{"formula": "CsLiMnTe2", "sg": "I-4m2", "case": "neutral Mn self-interstitial (Mn_i), 45-atom simulation cell", "xc": "HSE", "remark": "not the ground state", "calculated widest band gap in the vicinity of the Fermi level [eV]": 1.232, "net spin magnetic moment per cell [μ_B]": 48, "maximum local spin moment [μ_B]": 4.623}
{"formula": "BiSb5Se2Te7", "sg": "P3m1", "case": "neutral Te on the Sb site (Te_Sb) (site 4 of 5), 45-atom simulation cell", "xc": "HSE06+D3(BJ)", "remark": "doubtful: the k-mesh, or the interpolation on it, may be too coarse", "calculated widest band gap in the vicinity of the Fermi level [eV]": 0.411}
{"formula": "pyrochlore lanthanum stannate", "case": "Ge incorporated on the O sublattice (Ge_O) (next to 2 Sn), 1/28 substitution", "xc": "HSE", "calculated widest band gap in the vicinity of the Fermi level [eV]": 1.666, "calculated HOMO-LUMO gap [eV]": 1.535, "experiment": "undoped La2Sn2O7 (cubic, Fd-3m): optical gap 3.93 eV (hydrothermal powder, 13 nm crystallites, from absorption edge, UV-vis diffuse reflectance)"}
{"formula": "R-Nb2O5", "sg": "C2/m", "case": "Si substituting for O (next to 2 Nb), 1 in 30", "xc": "HSE", "calculated widest band gap in the vicinity of the Fermi level [eV]": 2.352, "calculated HOMO-LUMO gap [eV]": 0.595, "net spin magnetic moment per cell [μ_B]": 0.000, "maximum local spin moment [μ_B]": 0.000, "experiment": "undoped Nb2O5 (phase not stated): band gap 3.4 eV (approximate)"}
{"formula": "Sr2CuGaO3S", "sg": "P4/nmm", "xc": "r²SCAN", "calculated widest band gap in the vicinity of the Fermi level [eV]": 1.193, "calculated HOMO-LUMO gap [eV]": 1.193, "experiment": "band gap 2.43 eV (powder, diffuse reflectance)"}
{"formula": "MgVO3", "sg": "Cmcm", "xc": "HSE", "remark": "doubtful", "calculated widest band gap in the vicinity of the Fermi level [eV]": 4.025}
{"formula": "chalcopyrite silver indium telluride", "case": "Mo incorporated on the Ag sublattice (Mo_Ag), 10% Mo doping", "xc": "HISS", "remark": "doubtful: the run may have ended in a false, metastable or unconverged electronic or spin state", "calculated widest band gap in the vicinity of the Fermi level [eV]": 0.935, "net spin magnetic moment per cell [μ_B]": 1, "maximum local spin moment [μ_B]": 0.049, "experiment": "undoped AgInTe2 (I-42d): band gap 0.96 eV"}
{"formula": "CoBiAsO5", "sg": "P-1", "xc": "B1WC", "calculated widest band gap in the vicinity of the Fermi level [eV]": 3.224, "calculated HOMO-LUMO gap [eV]": 3.224, "maximum local spin moment [μ_B]": 2.694}
{"formula": "MgCdZn4S6", "sg": "P3m1", "xc": "mBEEF", "calculated widest band gap in the vicinity of the Fermi level [eV]": 2.515, "calculated HOMO-LUMO gap [eV]": 2.515}
{"formula": "Mg3HgSe4", "sg": "P-43m", "case": "Sb substituting for Se, 1 in 16", "xc": "r²SCAN", "calculated widest band gap in the vicinity of the Fermi level [eV]": 1.096, "calculated HOMO-LUMO gap [eV]": 0.000}
{"formula": "BaCuAs", "sg": "P213", "xc": "r2SCAN+rVV10", "calculated widest band gap in the vicinity of the Fermi level [eV]": 0.962, "calculated HOMO-LUMO gap [eV]": 0.962}
{"formula": "Mo3S5Se", "sg": "P3m1", "xc": "DD-r2SCANH", "calculated widest band gap in the vicinity of the Fermi level [eV]": 0.997, "calculated HOMO-LUMO gap [eV]": 0.997}
{"formula": "Ag2CO3", "sg": "P-6", "case": "Al substituting for C (site 1 of 3), 1 in 6", "xc": "mBEEF", "calculated widest band gap in the vicinity of the Fermi level [eV]": 0.660, "calculated HOMO-LUMO gap [eV]": 0.000, "experiment": "undoped Ag2CO3 (monoclinic, P21/m): band gap 2.5 eV"}
{"formula": "ZnGa2SnN4", "sg": "I-4", "case": "neutral Zn on the Sn site (Zn_Sn), 40-atom simulation cell", "xc": "N12", "remark": "doubtful: the moment doesn't fit the electron count, so bands are partly filled on this k-mesh", "calculated widest band gap in the vicinity of the Fermi level [eV]": 0.858, "calculated HOMO-LUMO gap [eV]": 0.000}
{"formula": "BaSr3Zr4O12", "sg": "Pm", "xc": "B3LYP", "calculated widest band gap in the vicinity of the Fermi level [eV]": 5.433, "calculated HOMO-LUMO gap [eV]": 5.433}
{"formula": "InAl2P2Sb", "sg": "Cm", "xc": "LDA", "calculated widest band gap in the vicinity of the Fermi level [eV]": 1.010, "calculated HOMO-LUMO gap [eV]": 1.010}
{"formula": "ilmenite nickel titanate", "sg": "R-3", "case": "Ir incorporated on the Ti sublattice (Ir_Ti), 1/8 substitution", "xc": "HSE", "remark": "not the ground state; doubtful", "calculated widest band gap in the vicinity of the Fermi level [eV]": 1.680, "calculated HOMO-LUMO gap [eV]": 1.040, "net spin magnetic moment per cell [μ_B]": 15, "maximum local spin moment [μ_B]": 1.702}
{"formula": "SbSeCl", "sg": "R-3m", "case": "Ge incorporated on the Sb sublattice (Ge_Sb), 1/8 substitution", "xc": "HSE06+D3(BJ)", "calculated widest band gap in the vicinity of the Fermi level [eV]": 0.417, "calculated HOMO-LUMO gap [eV]": 0.223, "net spin magnetic moment per cell [μ_B]": 1, "maximum local spin moment [μ_B]": 0.206}
{"formula": "vacancy-ordered double perovskite Rb2TeI6", "sg": "P4/mnc", "case": "neutral I-on-Te antisite, 36-atom cell", "xc": "sX-LDA", "calculated widest band gap in the vicinity of the Fermi level [eV]": 0.841, "calculated HOMO-LUMO gap [eV]": 0.841, "net spin magnetic moment per cell [μ_B]": 1, "maximum local spin moment [μ_B]": 0.306, "experiment": "undoped Rb2TeI6 (P4/mnc): optical gap 1.46 eV (300 K, diffuse reflectance)"}
{"formula": "CuInSTe", "sg": "Cc", "case": "P incorporated on the Te sublattice (P_Te), 1/8 substitution", "xc": "HSE", "calculated widest band gap in the vicinity of the Fermi level [eV]": 1.003, "calculated HOMO-LUMO gap [eV]": 0.000}
{"formula": "2H-tungsten diselenide", "case": "Si incorporated on the Se sublattice (Si_Se), 1/16 substitution", "xc": "HSE", "calculated widest band gap in the vicinity of the Fermi level [eV]": 0.559, "calculated HOMO-LUMO gap [eV]": 0.559, "experiment": "undoped WSe2 (P63/mmc): band gap 1.16 eV (single crystal, indirect, photocurrent spectroscopy)"}
{"formula": "KBiSSe", "sg": "R3m", "xc": "DD-RSH-CAM", "calculated widest band gap in the vicinity of the Fermi level [eV]": 2.045, "calculated HOMO-LUMO gap [eV]": 2.045}
{"formula": "HfSn3O8", "sg": "Cm", "xc": "r2SCAN+rVV10", "calculated widest band gap in the vicinity of the Fermi level [eV]": 3.044, "calculated HOMO-LUMO gap [eV]": 3.044}
{"formula": "ordered Ge1.5Si1.5N4", "sg": "P-6", "xc": "GW (G0W0@r2SCAN)", "calculated widest band gap in the vicinity of the Fermi level [eV]": 5.264, "calculated HOMO-LUMO gap [eV]": 5.264}
{"formula": "rock-salt lead sulfide", "xc": "M06-HF", "calculated widest band gap in the vicinity of the Fermi level [eV]": 5.344, "calculated HOMO-LUMO gap [eV]": 5.344, "experiment": "band gap 0.41 eV (powder, diffuse reflectance)"}
{"formula": "ordered ZnS0.25Se0.75", "sg": "Amm2", "case": "Al incorporated on the Zn sublattice (Al_Zn) (next to 4 Se), 1/16 substitution", "xc": "GGA-PBEsol", "calculated widest band gap in the vicinity of the Fermi level [eV]": 1.347, "calculated HOMO-LUMO gap [eV]": 0.000}
{"formula": "ordered W0.5Mo0.5Se0.5Te1.5", "sg": "P3m1", "case": "Sb incorporated on the W sublattice (Sb_W) (next to 6 Se), 12.5% Sb doping", "xc": "B1WC", "remark": "doubtful: the moment doesn't fit the electron count, so bands are partly filled on this k-mesh", "calculated widest band gap in the vicinity of the Fermi level [eV]": 0.282, "calculated HOMO-LUMO gap [eV]": 0.000, "net spin magnetic moment per cell [μ_B]": 0.500, "maximum local spin moment [μ_B]": 0.098}
{"formula": "La3VAlS7", "sg": "P63", "case": "neutral La vacancy, 24-atom cell", "xc": "HSE", "remark": "not the ground state", "calculated widest band gap in the vicinity of the Fermi level [eV]": 0.917, "calculated HOMO-LUMO gap [eV]": 0.917, "net spin magnetic moment per cell [μ_B]": 3, "maximum local spin moment [μ_B]": 1.758}
{"formula": "La3NOS2", "sg": "C2/m", "case": "Se incorporated on the S sublattice (Se_S) (6-fold site), 1/8 substitution", "xc": "DD-RSH-CAM", "calculated widest band gap in the vicinity of the Fermi level [eV]": 3.307, "calculated HOMO-LUMO gap [eV]": 3.307}
{"formula": "Y3NO3", "sg": "R-3m", "case": "neutral O vacancy, 28-atom cell", "xc": "HSE", "calculated widest band gap in the vicinity of the Fermi level [eV]": 1.773, "calculated HOMO-LUMO gap [eV]": 1.773}
{"formula": "hexagonal InGaO3", "case": "Re incorporated on the Ga sublattice (Re_Ga), 12.5% Re doping", "xc": "TASK", "calculated widest band gap in the vicinity of the Fermi level [eV]": 1.904, "calculated HOMO-LUMO gap [eV]": 0.218, "experiment": "undoped InGaO3 (β-Ga2O3 type, C2/m): band gap 3.3 eV (approximate)"}
{"formula": "BeZnTe2", "sg": "Pmc21", "case": "neutral Kr at an interstitial site (Kr_i), 32-atom simulation cell", "xc": "DD-RSH-CAM", "calculated widest band gap in the vicinity of the Fermi level [eV]": 2.466, "calculated HOMO-LUMO gap [eV]": 2.466}